{"formula": "silicon monophosphide", "sg": "P-3m1, #164", "xc": "rVV10", "mean atomic volume [Å³/atom]": 21.0, "experiment": "SiP (Cmc21): volume 20.64 Å³/atom (293 K, diffraction)"}
{"formula": "Cu2CdSnSSe3", "sg": "Cm, #8", "case": "uniaxially strained by +1% along [010]", "xc": "DFT-LDA", "mean atomic volume [Å³/atom]": 22.5}
{"formula": "AlTi5", "sg": "P-6m2", "case": "at 10 GPa", "xc": "DFT-LDA", "mean atomic volume [Å³/atom]": 15.0}
{"formula": "Mn2Ni3Cu", "sg": "P4/mmm, #123", "xc": "PBEsol+SOC", "mean density of states in a window of roughly ±0.4 eV centred on E_F [states/eV per atom]": 0.979, "largest single-site spin moment (m_max) [μB]": 2.704, "maximum magnitude of the site-projected orbital moment [μB]": 0.015}
{"formula": "MgZnSi", "sg": "F-43m, #216", "case": "lattice parameters set to MgZnGa values", "xc": "DFT (PBEsol)", "lowest optical phonon frequency at Γ (imaginary shown as negative) [cm^-1]": 216.1, "EPC constant λ": 0.292, "electron mean free path at room temperature [nm]": 13.08}
{"formula": "Ga2Al2N3Sb", "sg": "Cmm2, #35", "xc": "DFT (r2SCAN)", "volumetric mass density [g/cm3]": 5.100, "average nearest-neighbour interatomic distance [angstrom]": 2.050, "unit cell dimension a [angstrom]": 6.751, "unit-cell parameter b [angstrom]": 7.052, "cell parameter along the c axis [angstrom]": 4.885, "avg. NN distance at the Sb site (4 neighbors) [angstrom]": 2.432}
{"formula": "CuNbAl2", "sg": "P4/mmm, #123", "xc": "PET-OMAD-S (machine-learned potential)", "mean atomic volume [Å³/atom]": 14.6}
{"formula": "Pb3Ge2Si", "sg": "Imm2, #44", "xc": "DFT (r2SCAN)", "ΔE_f [eV per atom]": 0.22}
{"formula": "Pd2P", "sg": "Fm-3m, #225", "xc": "DFT (PBEsol)", "Debye temperature (elastic) [K]": 291.9}
{"formula": "magnesium molybdate", "sg": "P2_1/c, #14", "xc": "BEEF-vdW", "ΔE_f [eV per atom]": -2.39, "experiment": "MgMoO4 (C2/m): formation enthalpy -329.9 kcal/mol (298 K)"}
{"formula": "Ti2GeO", "sg": "R-3m, #166", "xc": "PBEsol+DMFT", "maximum PM-phase persistent d-shell moment [μB]": 0.254, "maximum equal-time d-shell moment [μB]": 1.610, "quasiparticle mass enhancement": 1.319}
{"formula": "ScGa2Al3", "sg": "P-4m2, #115", "xc": "SevenNet-0 (machine-learned potential)", "lowest optical phonon frequency at Γ (imaginary shown as negative) [cm^-1]": 48.81}
{"formula": "NiB4", "sg": "R-3m, #166", "xc": "SG4", "C33 [GPa]": 570.6, "C44 [GPa]": 219.1, "polycrystalline Poisson's ratio ν (Hill average)": 0.242, "polycrystalline longitudinal sound velocity [km/s]": 10.14, "transverse acoustic velocity v_T in polycrystalline form [km/s]": 5.920, "Debye temperature (elastic) [K]": 1014}
{"formula": "TiRh4", "sg": "I4/m", "xc": "PET-MAD-S 1.6 (machine-learned potential)", "remark": "without LO-TO splitting", "highest phonon wavenumber at q = 0 (without LO–TO splitting) [cm^-1]": 213}
{"formula": "Li5NBr2", "sg": "Immm, #71", "xc": "DFT (r2SCAN)", "unit cell dimension a [angstrom]": 3.891, "unit-cell parameter b [angstrom]": 6.019, "cell parameter along the c axis [angstrom]": 11.73, "volumetric mass density [g/cm3]": 2.521, "average nearest-neighbour interatomic distance [angstrom]": 2.105, "minimum first-shell distance around N [angstrom]": 1.912, "experiment": "a = 6.024, b = 11.796, c = 3.907 Å (powder X-ray diffraction, on the paper's own axes)"}
{"formula": "body-centered tetragonal indium metal", "case": "ε_biax = -1.5% in the (100) plane", "xc": "r²SCAN+SOC", "mean density of states in a window of roughly ±0.2 eV centred on E_F [states/eV per atom]": 0.388, "Fermi velocity averaged over the Fermi surface [10⁵ m/s]": 16.77, "direction-averaged ω_p [eV]": 10.73, "direction-averaged ρλ [10⁻¹⁶ Ω m²]": 7.363, "average in-plane stress (tensile positive) [GPa]": -0.983, "experiment": "unstrained In (I4/mmm): plasma energy 10.9 eV (unrestricted Drude plus two-Lorentz fit)"}
{"formula": "Ca4Mg4SeSTe6", "sg": "Pm, #6", "xc": "r²SCAN+D3(BJ)", "remark": "doubtful: it includes the strain energy of another functional's geometry", "mixing enthalpy with respect to Pm Mg8SeSTe6 and Pm Ca8SeSTe6 [meV/atom]": 38.01}
{"formula": "LuRu2B2", "sg": "I4/mmm, #139", "xc": "DFT (r2SCAN)", "lowest optical phonon frequency at Γ (imaginary shown as negative) [cm^-1]": 89.92}
{"formula": "SrRu2O6", "sg": "P-31m, #162", "case": "ε_biax = -4.5% in the (0001) plane", "xc": "DFT (PBEsol)", "E_strain [meV/atom]": 39.55, "average in-plane stress (tensile positive) [GPa]": -9.484}
{"formula": "Ti3Cu4", "sg": "I4/mmm, #139", "case": "uniaxially strained by +1% along [001]", "xc": "DFT (r2SCAN)", "lowest optical phonon frequency at Γ (imaginary shown as negative) [cm^-1]": 116.3}
{"formula": "CaInSCl", "sg": "R3m, #160", "xc": "DFT-LDA", "mean atomic volume [Å³/atom]": 25.6}
{"formula": "GaAl2N3", "sg": "Cc, #9", "xc": "DFT (PBEsol)", "lowest optical phonon frequency at Γ (imaginary shown as negative) [cm^-1]": 166.5, "mean clamped-ion dielectric constant": 5.013, "static refractive index n(0) averaged over directions": 2.239, "experiment": "GaAl2N3 (alloy, P63mc): refractive index 2.174 (film, in the basal plane, prism coupling at 632.8 nm)"}
{"formula": "LiTaN2", "sg": "I-42d, #122", "xc": "DFT (r2SCAN)", "conduction-band effective mass [m_0]": 0.50}
{"formula": "HfCu5Al", "sg": "P4/mmm, #123", "xc": "DFT (PBEsol)", "mean atomic volume [Å³/atom]": 14.2}
{"formula": "TiNbNi2Zn2", "sg": "P-3m1", "case": "at 20 GPa", "xc": "DFT (PBEsol)", "remark": "doubtful", "mean density of states in a window of roughly ±0.2 eV centred on E_F [states/eV per atom]": 0.366}
{"formula": "GeC", "sg": "P-6m2", "case": "-3% biaxial strain in the (0001) plane", "xc": "DFT (PBEsol)", "lowest optical phonon frequency at Γ (imaginary shown as negative) [cm^-1]": 97.04}
{"formula": "YRhC2", "sg": "Amm2, #38", "case": "uniaxially strained by +1% along [010]", "xc": "hybrid DFT (HSE06)", "calculated band gap [eV]": 0.00}
{"formula": "Au2ZnIn2Se4S", "sg": "Cm, #8", "xc": "DFT (PBEsol)", "ΔE_f [eV per atom]": -0.34}
{"formula": "NbCu3", "sg": "I4/mmm, #139", "xc": "PET-OMAD-S (machine-learned potential)", "C44 [GPa]": 85.79, "polycrystalline Poisson's ratio ν (Hill average)": 0.385, "polycrystalline longitudinal sound velocity [km/s]": 4.928, "transverse acoustic velocity v_T in polycrystalline form [km/s]": 2.133, "Debye temperature (elastic) [K]": 305.4}
{"formula": "ordered Mg0.25Zn0.75O", "sg": "Pmm2, #25", "xc": "DFT (r2SCAN)", "remark": "without LO-TO splitting", "highest phonon wavenumber at q = 0 (without LO–TO splitting) [cm^-1]": 563}
{"formula": "LaCu2Zn2", "sg": "I4/mmm", "xc": "DFT (r2SCAN)", "ΔE_f [eV per atom]": -0.24}
{"formula": "thortveitite-type scandium pyrosilicate", "xc": "DFT (r2SCAN)", "lowest optical phonon frequency at Γ (imaginary shown as negative) [cm^-1]": 139.4, "mean clamped-ion dielectric constant": 3.335, "static refractive index n(0) averaged over directions": 1.826, "experiment": "refractive index 1.785 (at 589 nm, middle principal value)"}